Computed values

crystal  symmetry  case  functional  remark  result  measured
orthorhombic Li3O4Rh  Cmmm  (010)-plane biaxial strain: +2%  DFT (LDA)  -  maximum local spin moment 0.919 Bohr magnetons  -
orthorhombic manganese dioxide  Pnnm  4.5 GPa  hybrid DFT (HSE06)  doubtful  maximum local spin moment 2.706 Bohr magnetons  MnO2 (rutile, P42/mnm) at ambient pressure: ordered moment 2.34 μB (for Mn, neutron scattering)
tetragonal MnNa2S4Sn  I-4  constrained to the Na2MnSnSe4 lattice  HSE12  -  maximum local spin moment 4.482 Bohr magnetons  -
Li3CoO4  Cmmm  on the lattice of Li3IrO4  DFT (LDA)  -  maximum local spin moment 1.140 Bohr magnetons  -
AcCuSeO6  P312  on the lattice of AcCuTeO6  r²SCAN+rVV10  -  maximum local spin moment 0.979 Bohr magnetons  -
wolframite-type nickel molybdate  -  +1.2% [100] uniaxial strain  DFT (PBEsol)  not the ground state  maximum local spin moment 1.480 Bohr magnetons; total energy per atom referenced to zero strain 0.679 meV atom⁻¹; applied uniaxial stress (σ > 0 for tension) 1.792 GPa  unstrained NiMoO4 (C2/m): ordered moment 1.45 μB (for Ni, 1.5 K, neutron powder diffraction)
trigonal CaIrO6Pt  P312  -  SCAN+rVV10  -  maximum local spin moment 1.297 Bohr magnetons  -
α-O  C2/m  at 1.5 GPa  HSE06+D3  -  maximum local spin moment 0.831 Bohr magnetons  -
rhombohedral CrRbSe2  R3m  -  r²SCAN+rVV10  -  maximum local spin moment 3.108 Bohr magnetons  -
WTi2O6  C2  -  PBEsol+SOC  -  maximum local spin moment 0.475 Bohr magnetons; highest atom-resolved orbital moment mL in absolute value 0.048 Bohr magnetons  -
trigonal AgCl6MnSc  P312  constrained to the KScMnCl6 lattice  DFT (r2SCAN)  -  maximum local spin moment 4.601 Bohr magnetons  -
inverse spinel ferroferric oxide  -  15 GPa  DFT (PBEsol)  doubtful: the run may have ended in a false, metastable or unconverged electronic or spin state  maximum local spin moment 3.050 Bohr magnetons  Fe3O4 (Fd-3m) at ambient pressure: ordered moment 3.7 μB (powder, for Fe, 298 K, B (octahedral) site, room temperature uncertain)
tetragonal Br5ClCs2Ru  I4mm  -  HSE12s  -  maximum local spin moment 1.639 Bohr magnetons  -
monoclinic nickel pyroarsenate  C2/m  15 GPa  DFT (PBEsol)  -  maximum local spin moment 1.576 Bohr magnetons  -
cubic FeO6PbSrTa  F-43m  -  DFT (r2SCAN)  not the ground state  maximum local spin moment 4.083 Bohr magnetons  -
tetragonal F2Mn2OSr2Te2  I4/mmm  -1.5% [110] uniaxial strain  LDA+U  -  maximum local spin moment 4.472 Bohr magnetons  -